Computed values

We ran r2SCAN on LiPd (No. 187) and found that its V/N is 13.7 Å3/atom. When it is measured, the volume is 13.85 Å³/atom (diffraction). When LaO9Ta3 (No. 62) is calculated with r2SCAN, the V/N is 12.2 Å3/atom. Experiment gives it a volume of 12.11 Å³/atom (diffraction). When AsCuSiTe (No. 160) is calculated with r²SCAN+rVV10, the V/N is 23.1 Å3/atom. When ZrTiC (C2/m) is calculated with r2SCAN, the V/N is 15.2 Å3/atom. When W15NiRu48 (Fmm2) is calculated with r2SCAN, the V/N is 14.0 Å3/atom. When Hf4N20NeY16 (No. 81) (spin polarization neglected) is calculated with r2SCAN, the V/N is 13.9 Å3/atom. We ran r²SCAN+rVV10 on Cu2Te3Y (No. 12) and found that its V/N is 25.8 Å3/atom. When Nb8O11Sr2 (No. 139) is calculated with PBEsol, the V/N is 13.0 Å3/atom. We ran r2SCAN on Ba16Hf7GeO32 (P4/mmm) and found that its V/N is 16.5 Å3/atom. When Ac3Rh2 (R-3c) is calculated with r2SCAN, the V/N is 33.0 Å3/atom. When AsCuPdSe2 (No. 36) is calculated with r²SCAN+rVV10, the V/N is 19.4 Å3/atom. We ran r²SCAN+rVV10 on Ge4Y2Zr3 (No. 62) and found that its V/N is 20.9 Å3/atom. When ZrRuAs (P-62m) is calculated with r²SCAN+rVV10, the V/N is 16.3 Å3/atom. When grossite Al4CaO7 is calculated with r2SCAN, the V/N is 12.4 Å3/atom. Experiment gives it a volume of 12.40 Å³/atom (diffraction). When GeNb16O32Sr7 (No. 8) is calculated with r²SCANh, the V/N is 13.2 Å3/atom. When Mn2Rh (No. 139) is calculated with r²SCAN+rVV10, the V/N is 13.9 Å3/atom. When HgIn2P4Sn (No. 121) is calculated with HSE06+D3, the V/N is 24.5 Å3/atom. When Al2CdSb2Te (No. 156) is calculated with r²SCAN+rVV10, the V/N is 30.8 Å3/atom. When MgO5V2 (No. 59) is calculated with r²SCAN+U, the V/N is 11.6 Å3/atom. When Cl4Li2Mg (No. 74) is calculated with r²SCAN+rVV10, the V/N is 19.8 Å3/atom. We ran r²SCAN+rVV10 on BaPt2In2 (I4/mmm) and found that its V/N is 23.9 Å3/atom. We ran r²SCAN+rVV10 on Tl4TeSe5 (I4/m) and found that its V/N is 27.3 Å3/atom. When MoN16Pa15 (No. 229) is calculated with r2SCAN, the V/N is 14.8 Å3/atom. When Al8In23P32Y (No. 111) is calculated with r²SCANh, the V/N is 24.3 Å3/atom.